Task: estimate the HSE06@PBE result for a (100) slab of ZnHgCdTe₃ [Imm2] (film thickness 9.0 Å).
Answer: calculated minimum direct band gap 1.823 eV

Q: What does PBE+D3 give for a (110) slab of thortveitite-type Cd₂As₂O₇ (film thickness 16.7 Å)?
A: The CBM depth below vacuum is 5.46 eV.

Experiment gives RuZrP (Pnma) a = 6.417, b = 3.862, c = 7.322 Å (on the paper's own axes).
Task: estimate the DFT-r2SCAN result for RuZrP [Pnma].
Answer: a-axis length 6.450 angstrom, lattice constant b 3.880 angstrom and unit-cell edge length c 7.316 angstrom

Q: What does DFT-PBEsol give for a Sr_Y center in YCaNa₃Se₄ [P4̄3m] (1 out of 4)?
A: The a-axis length is 6.547 angstrom, the mean dopant–neighbour distance over the 4 closest atoms is 3.096 angstrom and the change in average atomic volume is 3.043 %.

Q: What does DFT-PBE give for a neutral Cd-on-Te antisite (next to 1 Cd and 3 Zn) in CdZnTe2 [R3m] (28-atom cell)?
A: The mean outward relaxation of the nearest neighbours around the defect is 0.118 angstrom and the greatest distance moved by any host atom is 0.440 angstrom.

Q: What does DFT-PBE give for a Nb_Ti center in FeTiSb [F4̄3m] (1 out of 8)?
A: The average DOS within approximately ±0.4 eV of the Fermi level is 0.827 states/eV per atom, the degree of spin polarisation around EF is -64.41 %, the M_tot per cell is 6.741 Bohr magnetons and the highest spin magnetic moment among all atomic sites is 1.343 Bohr magnetons.

Q: What does PET-OMAD-S (machine-learned potential) give for SnZnHgSe₃S [P1]?
A: The polycrystalline shear modulus in the Voigt-Reuss-Hill approximation is 17.19 GPa, the modulus of elasticity (Hill average) is 43.17 GPa, the Γ-point frequency of the computational cell's topmost phonon branch is 317.4 1/cm, the HgZnSnS₄–HgZnSnSe₄ mixing energy (I4̄ endmembers as reference) is 1.252 meV per atom, the isotropic Poisson ratio (VRH) is 0.256 and the longitudinal wave speed cL in a polycrystal is 2.965 km/s.

Task: estimate the DFT-r2SCAN result for NbTaC₂ [R3̄m].
Answer: a-axis length 3.165 angstrom and unit-cell edge length c 30.99 angstrom

Q: What does DFT-PBEsol give for a (110) slab of cubic HgTe [F4̄3m] (film thickness 9.2 Å)?
A: The mean nearest-neighbor separation is 2.761 angstrom, the slab thickness d between the centres of the outermost atoms is 7.415 angstrom and the shortest interatomic distance is 2.754 angstrom.

Q: What does DFT-PBEsol give for a neutral Ni-on-Li antisite (next to 4 In and 4 Li) in Li2NiIn [F-43m] (32-atom cell)?
A: The average DOS within approximately ±0.4 eV of the Fermi level is 0.444 states/eV per atom.

Task: estimate the DFT-PBE result for the (110) surface of SnS2 [I-42d] (6.5 Å film).
Answer: surface energy per unit area 0.49 J/m²

Q: What does DFT-PBEsol give for a v_Hg× center in ZnHg₂Te₃ [C2] (24-atom supercell, -2% in-plane biaxial strain, (100)-oriented in the ordered crystal's frame)?
A: The mean outward relaxation of the nearest neighbours around the defect is -0.195 angstrom and the greatest distance moved by any host atom is 0.637 angstrom.

Q: What does DFT-PBE give for Al₄Ni₃ [C2/m]?
A: The cell volume per atom is 14.5 Å³/atom.

Q: What does DFT (LDA) give for Ge substituting for Si in ZnSiPAs [Cc] (1 in 8)?
A: The energy of substitution is 0.29 eV.

Measurements on Si0.5Ge0.5 (alloy, amorphous) find an optical gap of 1.43 eV (film, hydrogenated a-Si,Ge:H, about 50 at.% Ge, magnetron sputtered, Tauc plot).
Task: estimate the DFT (LDA) result for a (110) slab of zinc-blende SiGe (film thickness: 11.8 Å, termination: H).
Answer: calculated energy gap 0.89 eV

Task: estimate the DFT-PBE result for a (112̄0) slab of Al₂AgNi [R3̄m] (film thickness 7.0 Å) (remark: doubtful: it includes the strain energy of another functional's geometry).
Answer: surface energy per unit area 1.18 J/m²

Q: What does DFT-PBE give for a (110) slab of CsCl-type TiCo (film thickness 10.5 Å)?
A: The work function Φ is 4.08 eV.

Task: estimate the DFT (LDA) result for a (112̄0) slab of O3-CrKS₂ (film thickness 7.2 Å).
Answer: CBM depth below vacuum 3.14 eV

Q: What does DFT-PBEsol give for the (100) surface of CaMnSn [P4/nmm] (8.9 Å film) (remark: not the ground state)?
A: The magnetic moment is 1.15 μ_B/atom.

Task: estimate the PW91 result for a (100) slab of Al₂CuAg [Imm2] (film thickness 4.4 Å).
Answer: surface energy per unit area 1.17 J/m²

Q: What does DFT-PBEsol give for a v_W× center in tetragonal WSi₂ [I4/mmm] (in the tungsten-rich limit, using a cell of 27 atoms)?
A: The defect formation energy is 3.37 eV.

Q: What does DFT-PBEsol give for SnSiO4 [P2] (remark: doubtful: it includes the strain energy of another functional's geometry)?
A: The formation enthalpy is -1.95 eV atom⁻¹.

Task: estimate the DFT-PBEsol result for a Ga_C center in CO₂ [P3₁21] (1 out of 9).
Answer: a-axis length 4.290 angstrom, unit-cell edge length c 4.655 angstrom, mean dopant–neighbour distance over the 4 closest atoms 1.804 angstrom and change in average atomic volume 10.43 %

Task: estimate the DFT-r2SCAN result for GeCN₂O [Cc] (remark: doubtful: it includes the strain energy of another functional's geometry).
Answer: formation enthalpy -0.25 eV atom⁻¹

Task: estimate the DFT-PBEsol result for a (001) slab of Fe [Fm3̄m] (film thickness 10.2 Å).
Answer: average DOS within approximately ±0.2 eV of the Fermi level 1.250 states/eV per atom and degree of spin polarisation around EF 3.12 %

Task: estimate the HSE06@PBE result for a (100) slab of Na₅Cl₃Br₂ [C2/m] (film thickness 9.1 Å).
Answer: calculated energy gap 5.56 eV

Task: estimate the MACE-MPA-0 (machine-learned potential) result for Ti substituting for Nb in AlB2-type NbB2 [P6/mmm] (1 in 8).
Answer: energy of substitution -1.15 eV

Q: What does DFT-PBE give for a Cd_Ag center (next to 9 Ag and 3 Sn) in SnAuAg₂ [P3m1] (doped with 5.56% cadmium)?
A: The average DOS within approximately ±0.4 eV of the Fermi level is 0.351 states/eV per atom.

Task: estimate the rev-vdW-DF2 result for a neutral Ti vacancy in TiTaCN [R3m] (28-atom cell).
Answer: average DOS within approximately ±0.4 eV of the Fermi level 0.263 states/eV per atom

Q: What does DFT-r2SCAN give for ScGaInN₃ [P2₁] (remark: doubtful: it includes the strain energy of another functional's geometry)?
A: The formation enthalpy is -0.83 eV atom⁻¹.

Q: What does DFT-HSE06 give for InCuNa₂P₂ [P4̄m2]?
A: The calculated energy gap is 0.79 eV.

Task: estimate the AM05 result for a (101̄0) slab of NiAs-type CrSb (film thickness 10.1 Å).
Answer: work function Φ 4.64 eV